Calculated properties

Compound	Space group	Case	Method	Remark	Result	experiment
TaTe2H	R3m, #160	-	GW (G0W0 from HSE06)	-	calculated Eg 1.82 eV	-
MgHg5Se4Te2	P3m1, #156	biaxially strained by +1% in the (0001) plane	r²SCAN	-	lowest zone-center optical phonon frequency (negative if imaginary) 14.83 cm^-1	-
LuVO4	P2/c, #13	-	HSE06	-	calculated Eg 3.32 eV	LuVO4 (I41/amd): band gap 3.79 eV (normal-incidence reflectance maximum)
TiAs	P-6m2, #187	under biaxial strain of -3% in the (0001) plane, other dimensions fixed	GGA-PBEsol	-	density of states N(E) averaged over approximately EF ± 0.2 eV 0.847 states/eV per atom; average vF 2.599 10⁵ m/s; spin polarisation in the vicinity of the Fermi level -24.57 %; largest single-site spin moment (m_max) 0.453 μB; E_strain 24.38 meV per atom; average of the two in-plane principal stresses (tension taken as positive) -7.928 GPa	-
MoFe2AlN	P4/mmm	-	r2SCAN+SOC	-	calculated Eg 0.00 eV	-
defect chalcopyrite CdAl2Se4	I-4, #82	-	HSE06	-	volume per atom 26.2 Å³ per atom	volume 25.20 Å³/atom (diffraction)
LaAu2AgAl2	P-3m1, #164	cell parameters taken from SrAu2AgAl2	OFR2	-	density of states N(E) averaged over approximately EF ± 0.2 eV 0.499 states/eV per atom	-
Ti6IrBi	Pm-3, #200	-	r2SCAN-L	-	density of states N(E) averaged over approximately EF ± 0.2 eV 1.063 states/eV per atom	-
PdCo8	I4/mmm, #139	under biaxial strain of +3% in the (001) plane, other dimensions fixed	r²SCAN	-	density of states N(E) averaged over approximately EF ± 0.2 eV 0.724 states/eV per atom; spin polarisation in the vicinity of the Fermi level -61.47 %; largest single-site spin moment (m_max) 2.027 μB; E_strain 24.32 meV per atom; average of the two in-plane principal stresses (tension taken as positive) 10.69 GPa	-
Ag4Al4S5O3	P1, #1	-	GGA-PBEsol	-	volume per atom 17.7 Å³ per atom	-
PdNiGe	P4/nmm, #129	+1% uniaxial deformation along [001], cell otherwise fixed	r²SCAN	-	ρλ figure of merit for c-axis transport 31.88 10⁻¹⁶ Ω m²; E_strain 1.269 meV per atom; σ (uniaxial, tension positive) 2.929 GPa	-
AsPO2F6	P-1, #2	at a pressure of 8 GPa	LDA	-	calculated Eg (direct) 5.171 eV	-
Ca2NiPtGa	Imm2, #44	at a pressure of 1.5 GPa	r²SCAN	-	volume per atom 19.7 Å³ per atom	-
CsZnBiBr6	P312, #149	-	SevenNet-0 (machine-learned potential)	-	c44 4.43 GPa; Poisson's ratio (Hill) 0.334; longitudinal acoustic velocity (polycrystalline average) 2.128 km s⁻¹; transverse acoustic velocity vT in polycrystalline form 1.063 km s⁻¹; Debye temperature from elastic wave velocities 102.9 K	-
SrTiPt2Ga	I-4m2, #119	biaxially strained by -0.5% in the (001) plane	r²SCAN	-	calculated Eg 0.00 eV	-
Ca2FeAgO6	R-3	on the lattice of Sr2FeAgO6	PBEsol+SOC	-	density of states N(E) averaged over approximately EF ± 0.2 eV 0.484 states/eV per atom; largest single-site spin moment (m_max) 2.405 μB; maximum absolute local orbital moment 0.013 μB	-
LiCd2InS4	I-42m, #121	-	HISS	-	CBM effective mass 0.24 m0	-
HfPdCuGa2	I-4m2	-	PET-OMat-S (machine-learned potential)	doubtful: the cell is unstable against strain in DFT	c11 101.2 GPa; c12 160.6 GPa; c13 105.7 GPa; c33 173.2 GPa; c44 42.68 GPa	-
BaO4	C2/c, #15	-	OFR2	-	E_f -1.18 eV per atom	-
GaAl3N4	P3m1	at 5 GPa	r²SCAN	-	calculated Eg 4.08 eV	Al0.75Ga0.25N (alloy, wurtzite, P63mc): band gap 5.25 eV (film, 300 K, deep-UV photoluminescence)
BaSrPtO3	C2/m, #12	-	SCAN+rVV10	doubtful: it includes the strain energy of another functional's geometry	E_f -2.33 eV per atom	-
HgAl4As4Se	R3m, #160	-	GW (G0W0 from r2SCAN)	-	calculated Eg (direct) 2.042 eV	-
ScCuRhSi2	I-4m2	-	GGA-PBEsol	-	lowest zone-center optical phonon frequency (negative if imaginary) 134.5 cm^-1	-
LaRhGe	I41md, #109	-	SCAN+rVV10	doubtful: it includes the strain energy of another functional's geometry	E_f -1.02 eV per atom	-
CSi3	P2/m, #10	-	LDA	-	calculated Eg 0.00 eV	-
PtAg2In	I-4m2, #119	-	r²SCAN	-	electron-phonon resistivity at 300 K 5.9 μΩ·cm	-
VHf2S3Se3	P3m1, #156	cell parameters taken from VPt2S3Se3	GGA-PBEsol	-	net magnetic moment μ 0.12 μB per atom	-
MgLaNi2Zn2	P-3m1, #164	-	HSE06	-	lowest zone-center optical phonon frequency (negative if imaginary) 70.36 cm^-1	-
Rb2NaZnF6	Fm-3m, #225	-	r²SCAN	-	E_f -2.64 eV per atom	-
Ba2OsBiO6	R-3	-1.5% uniaxial strain along [1-100]	B3LYP	not the ground state	largest single-site spin moment (m_max) 1.685 μB	-
SnPb3Te4	Pm-3m, #221	-	SG4	-	calculated Eg 0.00 eV	-
Ti2Pt2Pd2InAl	P-4m2, #115	-	HSE06	-	density of states N(E) averaged over approximately EF ± 0.2 eV 0.502 states/eV per atom	-